- tetragonal ordered Ba$_{0.5}$Sr$_{0.5}$TiO$_3$ (P4/mmm, #123), -1.5% (001) biaxial strain: PET-OMat-S (machine-learned potential) V/N 12 Å^3/atom
- cubic I$_6$K$_3$Sc (Fm-3m, #225): GGA-PBE V/N 48 Å^3/atom
- O$_2$Ti(B): GFN1-xTB (tight binding) V/N 11 Å^3/atom; vs experimental value: TiO2 (P42/mnm): volume 10.39 Å³/atom (diffraction)
- trigonal Al$_2$CGeMg (P3m1, #156), under uniaxial strain of +1.2% in the [0001] direction: GGA-PBE V/N 16 Å^3/atom
- 2H-S$_2$Sn: PET-MAD-S 1.6+D3(BJ) (machine-learned potential) V/N 23 Å^3/atom
- monoclinic MgO$_6$Zn$_5$ (Cm, #8), under uniaxial strain of +2.4% in the [100] direction: MACE-MPA-0+D3(BJ) (machine-learned potential) V/N 12 Å^3/atom
- D0a AlCu$_3$, -2% (001) biaxial strain: PET-OMat-S (machine-learned potential) V/N 12 Å^3/atom
- orthorhombic ordered Ta$_{0.5}$Nb$_{0.5}$P (Imm2, #44): GGA-PBE V/N 16 Å^3/atom